Formula  Symmetry  Case  experiment  Method  Remark  Result
indium beta-alumina (InAl₁₁O₁₇)  -  (10-10) in-plane biaxial strain of +2%, no out-of-plane cell relaxation  -  PBEsol  -  calculated smallest direct gap 3.852 eV
Fe₃Ir₅CoNi  Pm, #6  -  -  PET-OMat-S (machine-learned potential)  without LO-TO splitting  highest zone-center phonon 236 cm⁻¹
Ti₄Mo₃  C2/m, #12  under biaxial strain of +3% in the (100) plane  -  LDA  -  calculated band gap 0.0 eV
Ca₃OTe₂  P-3m1, #164  -  -  M06-SX  -  calculated band gap 2.0 eV
Ru₂CuAl₆  C2/m, #12  +1.2% axial strain in the [100] direction  -  vdW-DF-cx  -  density of states within about 0.2 eV of the Fermi level 0.214 states/eV per atom; energy relative to the unstrained cell 1.188 meV/atom; uniaxial stress, positive in tension 2.269 GPa
Sn₃GeO₄  P2/c, #13  -  -  MACE-MPA-0 (machine-learned potential)  -  formation energy -1.2 eV per atom
Hf₃Mn₂Co₂  C2/m, #12  -  -  BEEF-vdW  -  calculated band gap 0.0 eV
In2AlGaSe6  R3m  -0.75% uniaxial strain along [11-20]  -  r2SCAN+D3(BJ)  -  lattice constant a 3.917 Å; lattice constant c 57.47 Å; density 5.247 g/cm³; mean distance to the nearest neighbour 2.485 Å; shortest distance from Ga to its first shell of neighbours 2.340 Å; longest distance from Ga to its first shell of neighbours 2.490 Å
MgCd4S4Te  R3m  +2.4% uniaxial strain along [0001]  -  HISS  -  calculated smallest direct gap 1.029 eV; energy relative to the unstrained cell 3.384 meV/atom; uniaxial stress, positive in tension 1.753 GPa
Co2Pt2Ni3  C2/m  +2.4% uniaxial strain along [010], other dimensions held  -  PBEsol+DMFT  -  largest lasting moment of a d shell in the paramagnet 1.292 μB; largest instantaneous moment of a d shell 1.790 μB; mass enhancement of the quasiparticles 2.593
LaVO₃  Imma, #74  -  LaVO3 (distorted perovskite, Pnma): ordered moment 1.3 μB (for V, neutron scattering)  TM  -  density of states within about 0.2 eV of the Fermi level 0.443 states/eV per atom; largest spin moment on one atom 1.465 μB
Co2Ga2Ge  P-3m1  +2% biaxial strain in the (0001) plane  -  r2SCAN  -  volume 14 Å³ per atom
Co₃CuSe₄S₄  C2/m, #12  [010]–[100] shear strain: +1.5%  -  LDA  -  density of states within about 0.4 eV of the Fermi level 0.651 states/eV per atom
VAu3  Pm-3m  -  -  HSE06  -  lowest optical phonon at the zone centre (negative if imaginary) 74.17 cm⁻¹
PdNiAu₆  I4/mmm, #139  -  -  PET-OMat-S (machine-learned potential)  -  shear modulus (Hill average) 19.88 GPa; Young's modulus (Hill average) 57.00 GPa; elastic constant C11 168.0 GPa; elastic constant C12 119.1 GPa; elastic constant C13 142.4 GPa; elastic constant C33 156.0 GPa
C₂H₆Cd  P2₁/c, #14  -  -  HSE06+D3  -  calculated band gap 4.9 eV
SnS  P-6m2, #187  -  -  HSE06  -  density of states within about 0.2 eV of the Fermi level 0.159 states/eV per atom; mean Fermi velocity 8.205 10⁵ m/s
Ba₅N₂SeS  Cm, #8  -  -  HSE06  -  calculated band gap 1.5 eV
TaIr₃Al₂  P4/mmm, #123  -  -  HSE06  -  density of states within about 0.2 eV of the Fermi level 0.193 states/eV per atom
Pb₂Sn₂MgTe₅  R3m, #160  -  -  PET-OMat-S (machine-learned potential)  -  formation energy -0.4 eV per atom
BaFeNO5  Cm  -  -  r2SCAN  -  magnetic moment 0.6 μB per atom
CoPt₅Zn₄  P4/mmm, #123  under biaxial strain of +1% in the (001) plane  -  r2SCAN  -  volume 14 Å³ per atom
ZrNi₂Si₂  I4/mmm, #139  -  -  r2SCAN  -  density of states within about 0.2 eV of the Fermi level 0.548 states/eV per atom
wurtzstannite Cu₂CdGeS₄  -  under biaxial strain of -1% in the (010) plane  unstrained Cu2CdGeS4 (orthorhombic wurtzite-like, Pmn21): band gap 2.05 eV (quoted from earlier experiment)  CAM-B3LYP  -  calculated band gap 4.6 eV
Pt2NiAg3  C2/m  on the lattice of Pt2NiCu3  -  rVV10  -  density of states within about 0.2 eV of the Fermi level 0.519 states/eV per atom
Mg₄Mo₃WN₈  Imm2, #44  (001) in-plane biaxial strain of -3%, no out-of-plane cell relaxation  -  r2SCAN  -  calculated smallest direct gap 1.593 eV
ZnSiO3  Amm2  -  -  PBEsol  without LO-TO splitting  highest zone-center phonon 980 cm⁻¹
T′-phase La₂CuO₄  -  [100]–[001] shear strain: +1.2%  -  r2SCAN  -  density of states within about 0.2 eV of the Fermi level 0.107 states/eV per atom; energy relative to the unstrained cell 0.296 meV/atom; shear stress 0.562 GPa
CoAg2Cu3Sn6  P3m1  -  -  LDA  -  calculated band gap 0.0 eV
LiSeAsO  Cm, #8  -  -  PBEsol  without LO-TO splitting  highest zone-center phonon 766 cm⁻¹
CrBi3Se6S2  C2/m  -  -  HSE06  -  largest spin moment on one atom 3.020 μB
SrAuAl₂Ge  I4mm, #107  P = 0.5 GPa  -  mBEEF  -  volume 21 Å³ per atom